First-principles data

Calculations on monoclinic Ni₅O₆ (No. 12) with hybrid DFT (HSE06) yield a theoretical VBM–CBM gap of 1.91 eV.
With hybrid DFT (HSE06), we obtain for chalcopyrite ZnGeP2 (I-42d) a theoretical VBM–CBM gap of 1.89 eV. Experiment gives ZnGeP2 (I-42d) a band gap of 2.2 eV.
Calculations on monoclinic Sn₆Co₄Mn (No. 8) with DFT (r2SCAN) yield a theoretical VBM–CBM gap of 0.00 eV.
Calculations on orthorhombic MgSrBaAs₂ (No. 36) with hybrid DFT (HSE06) yield a theoretical VBM–CBM gap of 1.51 eV.
Calculations on C3H8S2 (P21/c) with evGW0 yield a theoretical VBM–CBM gap of 7.19 eV.
With DFT (r2SCAN), we obtain for cubic Ir₄Eu₃Ge₄ (No. 217) a theoretical VBM–CBM gap of 0.00 eV.
With hybrid DFT (HSE06), we obtain for monoclinic PdAs₂ (No. 15) a theoretical VBM–CBM gap of 0.82 eV.
With hybrid DFT (HSE06), we obtain for cubic Sn₂Lu₂O₇ (No. 227) a theoretical VBM–CBM gap of 4.42 eV.
With DFT (r2SCAN), we obtain for cubic BaSbO₃ (No. 225) a theoretical VBM–CBM gap of 0.97 eV. Experimentally, BaSbO3 (Fm-3m) has a smallest direct gap of 2.54 eV (breathing-distorted cubic perovskite, powder, 300 K, diffuse reflectance spectroscopy).
With DFT (r2SCAN), we obtain for rhombohedral NaSbSe₂ (No. 166) a theoretical VBM–CBM gap of 0.93 eV. As measured, NaSbSe2 (Fm-3m) has a band gap of 1.3 eV (298 K, approximate).
With hybrid DFT (HSE06), we obtain for trigonal Cd₃Te₂S (No. 156) a theoretical VBM–CBM gap of 0.99 eV.
Calculations on LiCuO2 (C2/m) with DFT (r2SCAN) yield a theoretical VBM–CBM gap of 0.74 eV.
Calculations on orthorhombic CdAsP (No. 33) with HSEsol yield a theoretical VBM–CBM gap of 1.78 eV.
With PBE0, we obtain for La2MoO6 (I-42m) a theoretical VBM–CBM gap of 5.93 eV. When La2MoO6 (I-42m) is measured, the band gap is 3.65 eV (powder, absorption edge from reflection spectrum).
Calculations on Be3N2 (Ia-3) with an optimally tuned hybrid yield a theoretical VBM–CBM gap of 5.37 eV. Experimentally, Be3N2 (Ia-3) has a band gap of 3.8 eV (film, ellipsometry).
With G0W0 with spin-orbit coupling, we obtain for orthorhombic CdSr₂As₂ (No. 36) a theoretical VBM–CBM gap of 1.37 eV.